DFT results

Crystal, Symmetry, Case, expt., Functional, Remark, Result
BaIrIn4, "Pmma, orthorhombic", -, -, DFT-r2SCAN, -, B0 55 GPa
Cu4HfTe4, "I-42m, tetragonal", -, -, DFT-r2SCAN, -, net spin moment 0.00 μB per atom
GaSiO3, "I41/a, tetragonal", (110) surface plane, -, DFT-r2SCAN, -, γ_surf 0.83 J/m^2
Cs2BH4, P21/m, -, -, r2SCAN+rVV10, -, interlayer slip barrier per unit area 0.25 meV/Å²; sliding energy barrier (higher value if there are two interlayer gaps) 0.25 meV/Å²
LaRh3, "R-3m, rhombohedral", (0001) surface plane, -, "the study of a molecule's splitting in DFT (r2SCAN, on a path from the gas that only a learned potential relaxed)", on (0001), DFT-r2SCAN reaction barrier for H2 dissociation starting from the free molecule and clean surface 0 eV
Cu2CdSnSe3S, "Cm, monoclinic", -, -, DFT-HSE06, -, heat of formation -0.51 eV atom⁻¹
Tl2ThSe3, "P21/m, monoclinic", -, -, r2SCAN+rVV10, -, shear modulus 16 GPa; elastic modulus 41 GPa
In5As3Se3, "Pmm2, orthorhombic", point defect V(Se)[0], -, DFT-r2SCAN, -, energy to create a vacancy of the most electronegative constituent 1.45 eV; net magnetic moment of the vacancy supercell relative to the pristine supercell 0.00 μB
double perovskite Ba2HoSbO6, -, -, -, DFT-HSE06, 4f levels left out, theoretical band-gap energy 5.61 eV
Ba4Dy2Cu6NiO15, "Amm2, orthorhombic", -, -, DFT-r2SCAN, -, heat of formation -2.00 eV atom⁻¹
Cs4CaI6, R-3c, -, -, r2SCAN+rVV10, -, mass density 4.06 g/cm3; E_hull (compound itself excluded from the hull) 4 meV per atom; cohesive energy Ec 3.10 eV atom⁻¹
Sc2AgSi2, P4/mbm, (211) surface, -, DFT-r2SCAN, -, WF 3.97 eV
SrAl2O4 (strontium monoaluminate), "Fd-3m, cubic", -, SrAl2O4 (P21): band gap = 6.5 eV, DFT-HSE06, -, theoretical minimum direct energy gap 5.48 eV; mass density 4.23 g/cm3; E_hull (compound itself excluded from the hull) 323 meV per atom
Cu6InGe, Pmm2, (001) surface, -, the study of adsorption in HSE06 (starting from r2SCAN's structures), on one of two sides that nearly tie, COOH adsorption energy (HSE06) -0.32 eV; adsorption energy of COOH relative to that of HCOO at the HSE06 level 0.771 eV; HCOO adsorption energy (HSE06) -1.09 eV
Zr5Zn4, "P63/mcm, hexagonal", -, -, DFT-r2SCAN, -, net spin moment 0.00 μB per atom
β-AgVO3, Cm, (010) surface, -, DFT-r2SCAN, -, γ_surf 0.68 J/m^2
Ba2Al7Si, P4mm, (100) surface, -, DFT-r2SCAN, -, γ_surf 0.79 J/m^2
La2N2S, "C2/c, monoclinic", -, -, "the study of doping limits (r2SCAN+rVV10, against HSE06's band edges)", -, n-type pinning energy below the CBM 0.09 eV; EF − EV at the p-type doping limit 0.05 eV
BaSr2GaO4F, "I4/mcm, tetragonal", -, -, DFT-r2SCAN, -, mass density 5.67 g/cm3; E_hull (compound itself excluded from the hull) -45 meV per atom; cohesive energy Ec 5.33 eV atom⁻¹
Cd5Te4Se, P3m1, "neutral Se vacancy, Se-rich", -, r2SCAN+rVV10, -, ΔEf 2.97 eV
La3GaO6, Cmc21, (110) surface, -, DFT-r2SCAN, -, γ_surf 0.87 J/m^2
YbIn2, "P63/mmc, hexagonal", -, -, r2SCAN+rVV10, -, mass density 8.70 g/cm3; E_hull (compound itself excluded from the hull) -40 meV per atom; cohesive energy Ec 3.10 eV atom⁻¹; total density of states (TDOS) at EF 0.34 per eV per atom
Ga8SbAs7, "F-43m, cubic", -, -, DFT-r2SCAN, -, ε∞ (r2SCAN) 12.45
KZnScS3, Cmcm, -, -, DFT-r2SCAN, -, net spin moment 0.00 μB per atom
K2Fe2O(BO3)2, "P321, trigonal", "point defect V(O)[0], O-rich limit", -, r2SCAN+U, -, ΔEf 3.15 eV
RbMoSbO6, "Ima2, orthorhombic", (011) surface plane, -, DFT-r2SCAN, -, γ_surf 0.68 J/m^2
Pd2Se, "Pnma, orthorhombic", (301) surface plane, -, DFT-r2SCAN, -, WF 5.09 eV
Ba6Al2O8(O2), I4/m, -, -, DFT-r2SCAN, -, mass density 5.46 g/cm3; E_hull (compound itself excluded from the hull) 54 meV per atom; cohesive energy Ec 5.50 eV atom⁻¹
Pb23TiSn8Te32, Cm, -, -, r2SCAN+rVV10, the magnetic order is undecided, net spin moment 0.03 μB per atom
CaAsP2, P-1, -, -, DFT-HSE06, -, heat of formation -0.66 eV atom⁻¹
RbLuZnSe3, Cmcm, -, -, DFT-HSE06, -, theoretical minimum direct energy gap 3.14 eV; theoretical band gap including spin-orbit coupling 2.98 eV
MnCo2Ga8, "P4/mmm, tetragonal", -, -, DFT-r2SCAN, -, mass density 6.83 g/cm3; E_hull (compound itself excluded from the hull) 153 meV per atom; cohesive energy Ec 3.25 eV atom⁻¹; total density of states (TDOS) at EF 0.43 per eV per atom